Simulation summary

Within r2SCAN, Y3Sc in P63/mmc is found to have a plasma frequency of 2.61 eV, a rms Fermi velocity of 3.08 ×10⁵ m/s, a resistivity times mean free path of 23.7 ×10⁻¹⁶ Ω m², a lowest plasma frequency of 2.13 eV, a highest plasma frequency of 3.37 eV and a resistivity times mean free path along best axis of 15.3 ×10⁻¹⁶ Ω m².

orthorhombic La₃GaSi₂ in #62 was studied in r2SCAN, where its plasma frequency equals 1.23 eV, its rms Fermi velocity equals 1.63 ×10⁵ m/s, its resistivity times mean free path equals 58.0 ×10⁻¹⁶ Ω m², its lowest plasma frequency equals 0.87 eV, its highest plasma frequency equals 1.57 eV and its resistivity times mean free path along best axis equals 35.5 ×10⁻¹⁶ Ω m².

orthorhombic CaGaAl₂ in #62 was studied in r2SCAN, where its plasma frequency equals 3.19 eV, its rms Fermi velocity equals 5.37 ×10⁵ m/s, its resistivity times mean free path equals 28.3 ×10⁻¹⁶ Ω m², its lowest plasma frequency equals 1.79 eV, its highest plasma frequency equals 4.73 eV and its resistivity times mean free path along best axis equals 14.0 ×10⁻¹⁶ Ω m².

tetragonal Ac₄Mg₃Cd in #123 was studied in r2SCAN, where its plasma frequency equals 3.23 eV, its rms Fermi velocity equals 3.69 ×10⁵ m/s, its resistivity times mean free path equals 20.6 ×10⁻¹⁶ Ω m², its lowest plasma frequency equals 3.11 eV, its highest plasma frequency equals 3.29 eV and its resistivity times mean free path along best axis equals 18.8 ×10⁻¹⁶ Ω m².

trigonal HfAgB in #164 was studied in r2SCAN, where its plasma frequency equals 2.70 eV, its rms Fermi velocity equals 3.33 ×10⁵ m/s, its resistivity times mean free path equals 24.8 ×10⁻¹⁶ Ω m², its lowest plasma frequency equals 2.59 eV, its highest plasma frequency equals 2.76 eV and its resistivity times mean free path along best axis equals 24.0 ×10⁻¹⁶ Ω m².

Within r2SCAN, orthorhombic TmNiGe in #62 is found to have a plasma frequency of 3.73 eV, a rms Fermi velocity of 4.29 ×10⁵ m/s, a resistivity times mean free path of 16.0 ×10⁻¹⁶ Ω m², a lowest plasma frequency of 3.28 eV, a highest plasma frequency of 4.47 eV and a resistivity times mean free path along best axis of 10.8 ×10⁻¹⁶ Ω m².

Within r2SCAN, orthorhombic YNi₂Sn in #51 is found to have a plasma frequency of 3.89 eV, a rms Fermi velocity of 4.17 ×10⁵ m/s, a resistivity times mean free path of 14.6 ×10⁻¹⁶ Ω m², a lowest plasma frequency of 3.25 eV, a highest plasma frequency of 4.46 eV and a resistivity times mean free path along best axis of 10.9 ×10⁻¹⁶ Ω m².

Within r2SCAN, rhombohedral La₃Ni₈Au in #160 is found to have a plasma frequency of 1.83 eV, a rms Fermi velocity of 1.94 ×10⁵ m/s, a resistivity times mean free path of 29.9 ×10⁻¹⁶ Ω m², a lowest plasma frequency of 1.68 eV, a highest plasma frequency of 1.90 eV and a resistivity times mean free path along best axis of 27.5 ×10⁻¹⁶ Ω m².

orthorhombic Ba₂ZnSi₃ in #69 was studied in r2SCAN, where its plasma frequency equals 2.62 eV, its rms Fermi velocity equals 3.65 ×10⁵ m/s, its resistivity times mean free path equals 28.2 ×10⁻¹⁶ Ω m², its lowest plasma frequency equals 1.54 eV, its highest plasma frequency equals 3.19 eV and its resistivity times mean free path along best axis equals 19.7 ×10⁻¹⁶ Ω m².

Within r2SCAN, ScPtGaGe in Amm2 is found to have a plasma frequency of 3.72 eV, a rms Fermi velocity of 4.75 ×10⁵ m/s, a resistivity times mean free path of 20.6 ×10⁻¹⁶ Ω m², a lowest plasma frequency of 3.20 eV, a highest plasma frequency of 4.16 eV and a resistivity times mean free path along best axis of 16.2 ×10⁻¹⁶ Ω m².

rhombohedral Mg₂Pt₃Ga in #166 was studied in r2SCAN, where its plasma frequency equals 4.13 eV, its rms Fermi velocity equals 6.80 ×10⁵ m/s, its resistivity times mean free path equals 20.0 ×10⁻¹⁶ Ω m², its lowest plasma frequency equals 3.43 eV, its highest plasma frequency equals 5.27 eV and its resistivity times mean free path along best axis equals 12.7 ×10⁻¹⁶ Ω m².

cubic MnNiPdAl in #216 was studied in r2SCAN, where its plasma frequency equals 6.99 eV, its rms Fermi velocity equals 6.80 ×10⁵ m/s, its resistivity times mean free path equals 7.72 ×10⁻¹⁶ Ω m² and its spin polarisation of current equals 47 %.

orthorhombic GdPdIn₂ in #63 was studied in r2SCAN, where its plasma frequency equals 3.79 eV, its rms Fermi velocity equals 5.31 ×10⁵ m/s, its resistivity times mean free path equals 20.2 ×10⁻¹⁶ Ω m², its lowest plasma frequency equals 3.49 eV, its highest plasma frequency equals 3.95 eV and its resistivity times mean free path along best axis equals 18.8 ×10⁻¹⁶ Ω m².

Within r2SCAN, orthorhombic LaYbS₃ in #63 is found to have a plasma frequency of 0.25 eV, a rms Fermi velocity of 0.87 ×10⁵ m/s, a resistivity times mean free path of 812 ×10⁻¹⁶ Ω m², a lowest plasma frequency of 0.23 eV, a highest plasma frequency of 0.27 eV and a resistivity times mean free path along best axis of 751 ×10⁻¹⁶ Ω m².

tetragonal Pt₃AuBe₂ in #123 was studied in r2SCAN, where its plasma frequency equals 6.51 eV, its rms Fermi velocity equals 9.14 ×10⁵ m/s, its resistivity times mean free path equals 11.6 ×10⁻¹⁶ Ω m², its lowest plasma frequency equals 5.52 eV, its highest plasma frequency equals 6.95 eV and its resistivity times mean free path along best axis equals 10.5 ×10⁻¹⁶ Ω m².

Within r2SCAN, rhombohedral La₂Ni₁₆In in #160 is found to have a plasma frequency of 2.64 eV, a rms Fermi velocity of 1.85 ×10⁵ m/s, a resistivity times mean free path of 17.5 ×10⁻¹⁶ Ω m², a lowest plasma frequency of 2.38 eV, a highest plasma frequency of 2.76 eV and a resistivity times mean free path along best axis of 16.4 ×10⁻¹⁶ Ω m².

As measured, FeSn (P6/mmm) has a plasma energy of 1.62 eV (in the basal plane, by optical reflectivity, on a single crystal). Within r2SCAN, orthorhombic FeSn in #51 is found to have a plasma frequency of 5.07 eV, a rms Fermi velocity of 6.11 ×10⁵ m/s, a resistivity times mean free path of 13.4 ×10⁻¹⁶ Ω m², a lowest plasma frequency of 4.25 eV, a highest plasma frequency of 5.51 eV and a resistivity times mean free path along best axis of 11.9 ×10⁻¹⁶ Ω m².

MoP in I41md was studied in r2SCAN, where its plasma frequency equals 4.59 eV, its rms Fermi velocity equals 4.35 ×10⁵ m/s, its resistivity times mean free path equals 11.1 ×10⁻¹⁶ Ω m², its lowest plasma frequency equals 4.44 eV, its highest plasma frequency equals 4.86 eV and its resistivity times mean free path along best axis equals 9.45 ×10⁻¹⁶ Ω m².

rhombohedral Ta₃V₃Pt₂ in #155 was studied in r2SCAN, where its plasma frequency equals 2.61 eV, its rms Fermi velocity equals 2.31 ×10⁵ m/s, its resistivity times mean free path equals 18.6 ×10⁻¹⁶ Ω m², its lowest plasma frequency equals 2.55 eV, its highest plasma frequency equals 2.64 eV and its resistivity times mean free path along best axis equals 18.3 ×10⁻¹⁶ Ω m².

Within r2SCAN, Sr3RhTiO7 in I4mm is found to have a plasma frequency of 2.17 eV, a rms Fermi velocity of 3.66 ×10⁵ m/s, a resistivity times mean free path of 39.9 ×10⁻¹⁶ Ω m², a lowest plasma frequency of 0.06 eV, a highest plasma frequency of 2.66 eV and a resistivity times mean free path along best axis of 26.6 ×10⁻¹⁶ Ω m².

orthorhombic Pd₇Pt₂Ga₂ in #44 was studied in r2SCAN, where its plasma frequency equals 3.26 eV, its rms Fermi velocity equals 3.16 ×10⁵ m/s, its resistivity times mean free path equals 16.9 ×10⁻¹⁶ Ω m², its lowest plasma frequency equals 2.82 eV, its highest plasma frequency equals 3.76 eV and its resistivity times mean free path along best axis equals 13.0 ×10⁻¹⁶ Ω m².

tetragonal NiRh₄Pt₃ in #139 was studied in r2SCAN, where its plasma frequency equals 6.37 eV, its rms Fermi velocity equals 4.23 ×10⁵ m/s, its resistivity times mean free path equals 5.73 ×10⁻¹⁶ Ω m², its lowest plasma frequency equals 6.08 eV, its highest plasma frequency equals 6.51 eV and its resistivity times mean free path along best axis equals 5.42 ×10⁻¹⁶ Ω m².

monoclinic PtAu₂Sn₄ in #12 was studied in r2SCAN, where its plasma frequency equals 6.02 eV, its rms Fermi velocity equals 8.85 ×10⁵ m/s, its resistivity times mean free path equals 12.7 ×10⁻¹⁶ Ω m², its lowest plasma frequency equals 5.18 eV, its highest plasma frequency equals 6.42 eV and its resistivity times mean free path along best axis equals 11.2 ×10⁻¹⁶ Ω m².

Within r2SCAN, tetragonal Fe₂PdPt₉ in #123 is found to have a plasma frequency of 4.79 eV, a rms Fermi velocity of 4.28 ×10⁵ m/s, a resistivity times mean free path of 10.3 ×10⁻¹⁶ Ω m², a lowest plasma frequency of 3.98 eV, a highest plasma frequency of 5.14 eV and a resistivity times mean free path along best axis of 9.02 ×10⁻¹⁶ Ω m².

Within r2SCAN, monoclinic RhV₂S₄ in #12 is found to have a plasma frequency of 1.77 eV, a rms Fermi velocity of 2.06 ×10⁵ m/s, a resistivity times mean free path of 34.4 ×10⁻¹⁶ Ω m², a lowest plasma frequency of 1.47 eV, a highest plasma frequency of 1.94 eV and a resistivity times mean free path along best axis of 29.4 ×10⁻¹⁶ Ω m².

orthorhombic Hf₈Co₃Cu in #21 was studied in r2SCAN, where its plasma frequency equals 1.95 eV, its rms Fermi velocity equals 1.80 ×10⁵ m/s, its resistivity times mean free path equals 26.1 ×10⁻¹⁶ Ω m², its lowest plasma frequency equals 1.83 eV, its highest plasma frequency equals 2.06 eV and its resistivity times mean free path along best axis equals 23.2 ×10⁻¹⁶ Ω m².

monoclinic Hf₃Zr₂Sb₂ in #12 was studied in r2SCAN, where its plasma frequency equals 2.75 eV, its rms Fermi velocity equals 2.96 ×10⁵ m/s, its resistivity times mean free path equals 20.9 ×10⁻¹⁶ Ω m², its lowest plasma frequency equals 2.48 eV, its highest plasma frequency equals 3.12 eV and its resistivity times mean free path along best axis equals 17.4 ×10⁻¹⁶ Ω m².

Within r2SCAN, hexagonal Zr₃Co₂IrGa₃ in #189 is found to have a plasma frequency of 2.73 eV, a rms Fermi velocity of 2.74 ×10⁵ m/s, a resistivity times mean free path of 19.1 ×10⁻¹⁶ Ω m², a lowest plasma frequency of 2.32 eV, a highest plasma frequency of 3.39 eV and a resistivity times mean free path along best axis of 12.4 ×10⁻¹⁶ Ω m².

monoclinic Sr₂CaYS₄ in #10 was studied in r2SCAN, where its plasma frequency equals 3.45 eV, its rms Fermi velocity equals 6.93 ×10⁵ m/s, its resistivity times mean free path equals 28.8 ×10⁻¹⁶ Ω m², its lowest plasma frequency equals 3.22 eV, its highest plasma frequency equals 3.65 eV and its resistivity times mean free path along best axis equals 26.5 ×10⁻¹⁶ Ω m².

Zr3Co8Al in R3m was studied in r2SCAN, where its plasma frequency equals 2.66 eV, its rms Fermi velocity equals 1.94 ×10⁵ m/s, its resistivity times mean free path equals 16.4 ×10⁻¹⁶ Ω m², its lowest plasma frequency equals 2.61 eV, its highest plasma frequency equals 2.77 eV and its resistivity times mean free path along best axis equals 16.0 ×10⁻¹⁶ Ω m².

LiGa in Fd-3m was studied in r2SCAN, where its plasma frequency equals 2.15 eV, its rms Fermi velocity equals 5.15 ×10⁵ m/s and its resistivity times mean free path equals 76.3 ×10⁻¹⁶ Ω m².

hexagonal ZnHf₄N₃ in #194 was studied in r2SCAN, where its plasma frequency equals 3.29 eV, its rms Fermi velocity equals 4.02 ×10⁵ m/s, its resistivity times mean free path equals 19.2 ×10⁻¹⁶ Ω m², its lowest plasma frequency equals 3.10 eV, its highest plasma frequency equals 3.39 eV and its resistivity times mean free path along best axis equals 18.0 ×10⁻¹⁶ Ω m².